C₂Si [P3m1]; PBE0@PBE; calculated smallest direct gap: 4.769 eV
GeS₂ [I4̄2d]; PET-OMat-S+D3(BJ) (machine-learned potential) (remark: doubtful: it relaxed to a cell whose proportions differ from the given one's by over 8%; without LO-TO splitting); highest zone-center phonon: 393 cm-1
Cd2Hg3ZnTe6 [P3m1], P3m1 order with 30% unlike pairs; PBEsol; volume: 33.4 Å³/atom
ordered Mg₀.₃₇₅Zn₀.₆₂₅O [Pm], [001], [010] shear strain component = +0.75%; PBE; energy relative to the unstrained cell: 0.097 meV/atom; shear stress: 0.317 GPa
ordered In₀.₇₅Al₀.₂₅N [Pm], under biaxial strain of -0.75% in the (100) plane; PBE0@PBE; calculated smallest direct gap: 1.982 eV
Bi4Sb2Te9, sheet, +1% biaxial strain in its plane; HSE06; electron affinity: 4.40 eV
A15-type V₃Ge, uniaxial strain ε = +0.75% along [001]; PBE; density: 6.911 g/cm³; mean distance to the nearest neighbour: 2.441 Å; shortest distance from Ge to its first shell of neighbours: 2.661 Å; longest distance from Ge to its first shell of neighbours: 2.673 Å; mean transverse strain: -0.284 %
CoCu [R3̄m], +1.5% [112̄0] uniaxial strain, lateral dimensions fixed; LDA; density of states within about 0.2 eV of the Fermi level: 1.079 states/eV per atom; mean Fermi velocity: 3.226 10⁵ m/s; spin polarisation near the Fermi level: -66.10 %; largest spin moment on one atom: 1.559 μB
ordered SbAsSe₁.₅Te₁.₅ [Pm], uniaxial strain ε = -1.2% along [100]; HSE06@PBE (remark: doubtful: the step to a band edge, which was taken from another method's bands, may not hold here); calculated band gap: 0.48 eV
La₃BiO₄Cl₄ [I4mm]; r2SCAN; calculated band gap: 4.44 eV
Nb₂CGe MAX phase; r2SCAN; volume: 14.4 Å³/atom
ordered GeTe₀.₇₅S₀.₂₅, two-dimensional crystal; PBE; electron affinity: 3.43 eV
PbNbCSn [P3m1]; PET-OMat-S (machine-learned potential); volume: 21.7 Å³/atom
Ti₂NbCN₂ [Amm2], under biaxial strain of +1% in the (100) plane; PBEsol; volume: 10.1 Å³/atom
GdPt2Si2 [P4/nmm]; PBE+U; largest spin moment on one atom: 6.920 μB
Zn3InGaO6 [R3m]; LDA; volume: 11.5 Å³/atom
NaYZr2O6 [Fm-3m]; MACE-MPA-0 (machine-learned potential); volume: 14.2 Å³/atom
CdSiSeTe₂ [R3m], under biaxial strain of -2.4% in the (0001) plane; rVV10; volume: 26.4 Å³/atom
YSc₅N₆ [Pmmm], under biaxial strain of -1.6% in the (001) plane; PET-MAD-S 1.6 (machine-learned potential); volume: 11.6 Å³/atom
BaCoSO [Cmcm], uniaxial strain ε = +0.75% along [010]; WC; density of states within about 0.2 eV of the Fermi level: 0.624 states/eV per atom; spin polarisation near the Fermi level: -55.08 %; largest spin moment on one atom: 2.279 μB [measured: unstrained BaCoSO (orthorhombic, BaZnSO type, Cmcm): ordered moment = 2.75 μB (for Co, neutron powder diffraction)]
LiPdGa₂ [Fm3̄m], under biaxial strain of +1.6% in the (001) plane; PBE; calculated band gap: 0.00 eV
8H-SiC [P6₃mc]; r2SCAN+D3(BJ); hole mass (harmonic mean over directions): 0.610 m_e [measured: SiC (phase not stated): hole mass = 1 m_e (mean value)]
PtPdSi [F-43m], +1.5% uniaxial strain along [001]; r2SCAN; density of states within about 0.2 eV of the Fermi level: 0.397 states/eV per atom; mean Fermi velocity: 7.307 10⁵ m/s; energy relative to the unstrained cell: -2.153 meV/atom; uniaxial stress, positive in tension: -1.561 GPa
Si₂CGe [P3m1], uniaxial strain ε = -1.2% along [0001]; r2SCAN; lowest optical phonon at the zone centre (negative if imaginary): 111.8 cm⁻¹
Mo2S3Se [P3m1], +1.5% uniaxial strain along [1-100]; rSCAN; calculated band gap: 0.74 eV [measured: Mo2S3Se (alloy, P63/mmc): optical gap = 1.79 eV (1 layer, photoluminescence)]
ZrO2 [Pca21], +3% biaxial strain in the (100) plane, other dimensions held; PBE; mean distance to the nearest neighbour: 2.101 Å; shortest distance from O to its first shell of neighbours: 2.079 Å; longest distance from O to its first shell of neighbours: 2.420 Å
rocksalt LiCl [Fm3̄m], under biaxial strain of -2% in the (001) plane; r2SCAN; volume: 16.3 Å³/atom [measured: unstrained LiCl (Fm-3m): volume = 17.00 Å³/atom (diffraction)]
ZrN [Fm-3m], on the lattice of TiN; PET-OMat-S (machine-learned potential) (remark: without LO-TO splitting); highest zone-center phonon: 678 cm-1
BAl₃N₄ [Cm]; r2SCAN; volume: 9.2 Å³/atom
ordered Al₀.₇₅Ga₀.₂₅Sb [P4̄3m]; PBEsol0; calculated smallest direct gap: 2.086 eV
ordered Ge₁.₅Si₁.₅N₄ [R3̄m]; PET-OMAD-S+D3(BJ) (machine-learned potential); lowest optical phonon at the zone centre (negative if imaginary): 223.3 cm⁻¹
monoclinic HfO2 [P21/c]; MACE-MPA-0 (machine-learned potential); volume: 11.8 Å³/atom [measured: volume = 11.53 Å³/atom (diffraction)]